Calculated properties

[r²SCAN] Si3GeSn2 (space group P3m1), -0.75% biaxial strain in the (0001) plane: atomic volume = 24.9 Å3/atom
[DFT-LDA] rhombohedral AgCNS (space group R3m): atomic volume = 20.4 Å3/atom; vs measured: AgCNS (C2/c): volume = 18.00 Å³/atom (293 K, diffraction)
[HSE] monoclinic CdHgZn₃S₃Te₂ (space group Cm): atomic volume = 25.4 Å3/atom
[GGA-PBEsol] Cu6ZnAl (space group P-6m2): atomic volume = 11.9 Å3/atom
[GGA-PBEsol] Ag5Cu4 (space group I4/mmm) (remark: doubtful: two programs disagree under PBEsol): atomic volume = 14.4 Å3/atom
[r²SCAN] orthorhombic MoSe₃ (space group Imma): atomic volume = 22.9 Å3/atom
[GGA-PBEsol] tetragonal IrPd (space group P4/mmm): atomic volume = 14.2 Å3/atom
[r²SCAN] CaF2-type NiSi₂, +1% biaxial strain in the (001) plane: atomic volume = 13.1 Å3/atom; vs measured: unstrained NiSi2 (Fm-3m): volume = 13.17 Å³/atom (diffraction)
[EAM (force field)] monoclinic PtAu₃ (space group C2/m): atomic volume = 17.4 Å3/atom
[PET-OMat-S (machine-learned potential)] NbV5Sn2 (space group P-4m2): atomic volume = 16.0 Å3/atom
[DFT-LDA] trigonal CuGaSe₂ (space group P3m1): atomic volume = 21.2 Å3/atom; vs measured: CuGaSe2 (I-42d): volume = 21.76 Å³/atom (293 K, diffraction)
[vdW-DF3-opt1] tetragonal Ag₄TeSe (space group P4mm): atomic volume = 24.6 Å3/atom
[GGA-PBEsol] AgCuGa2Te2S2 (space group C2): atomic volume = 23.5 Å3/atom
[MACE-MPA-0+D3(BJ) (machine-learned potential)] monoclinic PbHgBr₂I₂ (space group C2/m): atomic volume = 35.4 Å3/atom
[GGA-PBEsol] monoclinic HgN₂ (space group C2/m) (remark: doubtful): atomic volume = 25.5 Å3/atom
[MEAM (force field)] tetragonal MnFe₂Co₃ (space group P4/mmm): atomic volume = 11.6 Å3/atom